Task: estimate the HISS result for Al(Ni) in ZrNiSi2 [No. 63] (site fraction 1/8).
Answer: electronic density of states near the Fermi level (within about 0.4 eV) 0.248 states/eV per atom

Task: estimate the HISS result for the (11-20) surface of Zr2GaN [No. 160] (film thickness 6.4 Å) (remark: doubtful: it includes the strain energy of another functional's geometry).
Answer: surface energy per unit area 1.89 J m⁻²

Q: What does revTPSS give for LaVO4 (lanthanum vanadate) [No. 14]?
A: The computed largest gap near EF is 3.708 eV and the computed E_LUMO − E_HOMO is 3.708 eV.
When it is measured, the optical gap is 3.4 eV (roughly, from a Tauc plot that assumes an indirect gap, at room temperature, by diffuse reflectance, on a polycrystal).

Task: estimate the DFT (LDA) result for a thin film exposing the (010) face of LiFePb2O6 (roughly 8 angstroms thick, using the ordered phase's crystallographic axes) (remark: not the ground state).
Answer: workfunction 5.30 eV